crystal & symmetry & expt. & functional & volume [Å³/atom] \\
\hline
AuCu$_{2}$Pt & P4/mmm & - & r2SCAN & 14.0 \\
BaPd2SnSe4 & I-42m & - & r2SCAN+rVV10 & 25.5 \\
BiSnHf$_{6}$ & Pm$\bar{3}$ & - & r2SCAN & 21.9 \\
RhPd2Pt9 & P4/mmm & - & r2SCAN & 15.1 \\
Ru$_{3}$V$_{2}$Zr & P4/mmm & - & r2SCAN & 14.8 \\
NaPF6·H2O & Pnna & volume 11.48 Å³/atom (100 K, diffraction) & r2SCAN & 11.2 \\
InScPbCl$_{6}$ & P312 & - & r2SCAN+rVV10 & 30.6 \\
Ho2(CO3)3 & I213 & - & r2SCAN & 13.3 \\
Fr3PuF7 & Cm & - & r2SCAN & 24.7 \\
AgTe3I & Pmna & volume 33.55 Å³/atom (diffraction) & r2SCAN+rVV10 & 34.1 \\
CuZrVS4 & Imma & - & r2SCAN & 18.8 \\
ZnHg$_{2}$Br$_{6}$ & C2/c & - & r2SCAN+rVV10 & 31.0 \\